DFT results

vulcanite CuTe [Pmmn] by r2SCAN+D4 → volume 22.8 A^3/atom; vs experiment: volume = 22.45 Å³/atom (diffraction)
Ca<sub>2</sub>AlSiAs [P6<sub>3</sub>/mmc, #194] by DFT-HSE06 → volume 24.7 A^3/atom
Sr<sub>3</sub>TiV<sub>2</sub>O<sub>9</sub> [P-3m1, #164] by DFT-r2SCAN → volume 11.5 A^3/atom
BaGeAs<sub>2</sub> [C2/c, #15] by HSE06+D3 → volume 25.9 A^3/atom
Ta<sub>2</sub>Ru<sub>4</sub>ZnSn [Fd-3m, #227] by DFT-HSE06 → volume 15.1 A^3/atom
Ag<sub>4</sub>SO<sub>4</sub> [I-42m, #121] by DFT-r2SCAN → volume 15.4 A^3/atom
AlP [P42/mnm] by r2SCAN+rVV10 → volume 21.4 A^3/atom
Be<sub>10</sub>Si<sub>3</sub>O<sub>16</sub> [P-4, #81] by DFT-r2SCAN → volume 8.0 A^3/atom